DFT results

formula  space group  case  method  result  measured
gallium monosulfide  #166  +2% (10$\bar{1}$0) biaxial strain  HSE06+D3  atomic volume 22.8 Å^3/atom  unstrained GaS (P63/mmc): volume 21.57 Å³/atom (diffraction)
K$_{4}$InBrCl$_{4}$  #8  -2.4% (001) biaxial strain  HSE06  calculated smallest direct gap 3.997 eV  -
Ti$_{2}$ZrPd$_{4}$Ge$_{2}$Si$_{2}$  #71  -  PBEsol  DOS within ~0.4 eV of E$_{F}$ 0.565 states/eV per atom  -
La$_{2}$AsPO$_{8}$  #82  under uniaxial strain of +2% in the [100] direction  r2SCAN  calculated smallest direct gap 5.028 eV  -